Formula, Space group, Case, measured, Functional, Remark, Intrinsic resistivity at 300 K [μΩ·cm]
Nb3Mo, Fm-3m, -, -, GGA-PBEsol, -, 9.4
LaNiCuSi, P63mc, keeping the SrNiCuSi lattice, -, r²SCAN, -, 47.4
Ga2NP, P3m1, "+2.4% biaxial strain in the (10-10) plane, other dimensions held", -, GGA-PBEsol, doubtful, 42.4
Mg2V4CN, P-3m1, -, -, r²SCAN, -, 47.1
PdPtGeSi, Pmc21, on the lattice of CoPtGeSi, -, r²SCAN, -, 14.1
YScCu2, P4/mmm, -, -, GGA-PBEsol, -, 22.6
Sc3HfAl8, P3m1, -, -, GGA-PBEsol, -, 27.4
Zr3TaC4, Cmmm, -, -, GGA-PBEsol, -, 15.3
InAg6Al, P-6m2, -, -, GGA-PBEsol, -, 6.3
ZrNbTiN3, P-3m1, -, -, GGA-PBEsol, doubtful, 76.5
Ti3C2Ge, P63/mmc, -, resistivity 26 μΩ cm (295 K), GGA-PBEsol, -, 15.3
CuRh2, P-3m1, keeping the IrRh2 lattice, -, GGA-PBEsol, -, 8.3
NbW5Ta2, I4/mmm, keeping the NbW5Mo2 lattice, -, r²SCAN, -, 3.6
CdZrZnSn, Pmmm, -, -, r²SCAN, -, 11.7
BaMgAg2, R-3m, -, -, GGA-PBEsol, -, 15.9
ZrTa3B4, Pmm2, -, -, r²SCAN, -, 15.9
LaPd2Al3, P6/mmm, -, -, GGA-PBEsol, -, 16.5
WTaRuNi, Pmmm, -, -, r²SCAN, -, 14.2
PtCoO2, R-3m, under +3% shear between [1-100] and [11-20], "unstrained PtCoO2 (delafossite, R-3m): resistivity 2.1 μΩ cm (single crystal, in the basal plane, 295 K, four-probe a.c. transport)", GGA-PBEsol, -, 3.9
IrRh4Al5, P4/m, -, -, r²SCAN, -, 5.4
Pd3Au, I4/mmm, -, -, r²SCAN, -, 12.1
Ta5W, Cmmm, -, -, r²SCAN, -, 16.5
Ni2AuGa, P4/mmm, -, -, GGA-PBEsol, -, 29.4
Hf2CB, I41/amd, keeping the Hf2CN lattice, -, r²SCAN, -, 6.3
Ba4Cu, Pm-3m, -, -, r²SCAN, doubtful, 64.9
IrPd, P-6m2, -, -, r²SCAN, -, 25.2
Hf4AsGaN2, P-6m2, keeping the Hf4AuGaN2 lattice, -, GGA-PBEsol, -, 40.9
TiTaCu, P4/nmm, -, -, r²SCAN, -, 26.8
NaCu2, Fd-3m, -, -, GGA-PBEsol, -, 5.0
LaAu2AgGa2, P-3m1, -, -, GGA-PBEsol, -, 38.6
TiVMoPt, F-43m, -, -, r²SCAN, -, 49.4
YScAs, P4/nmm, -, -, GGA-PBEsol, -, 40.7